IrNi5Cu2Al8 intermetallic (space group Cmmm), -1.2% strain applied along the [100] axis | GGA-PBEsol | volume per atom: 12.2 Å³ per atom
V2NbMoO8 (vanadium niobium molybdenum oxide) (space group Cmmm) | GGA-PBE (remark: doubtful: it includes the strain energy of another functional's geometry) | formation energy per atom: -2.26 eV atom⁻¹
orthorhombic PtSi, strained +3% in shear between [001] and [100] | r2SCAN meta-GGA | computed band gap: 0.00 eV; vs experiment: unstrained PtSi (B31, Pnma): band gap 0 eV (a metal, no gap)
MgZnO2 (magnesium zinc oxide) (space group R3m), +2.4% (0001) biaxial strain, out-of-plane dimension fixed | PBE0@PBE | computed band gap: 4.03 eV; vs experiment: Mg0.5Zn0.5O (alloy): band gap 4.5 eV (film, metastable solid solution)
In3 S1 Se2, 2D sheet, in-plane ε_xx = ε_yy = +1.5% | r2SCAN meta-GGA | E(ε) − E(0): 3.508 meV per atom | average in-plane stress (tensile positive): 1.099 N/m
CsTlCl3 (cesium thallium chloride) (space group Fm-3m), +1% strain applied along the [110] axis | rSCAN (remark: doubtful) | orientationally averaged effective hole mass (harmonic average): 0.610 m_e
β-HgS (space group F-43m) | GGA-PBEsol | volume per atom: 25.3 Å³ per atom; vs experiment: volume 25.05 Å³/atom (diffraction)
S (space group P3121) | PBE+D3 | c33: 111.2 GPa | c44: 9.13 GPa | Poisson's ratio (Voigt–Reuss–Hill average): 0.262; vs experiment: S (amorphous, glassy): Poisson's ratio 0.379 (273 K)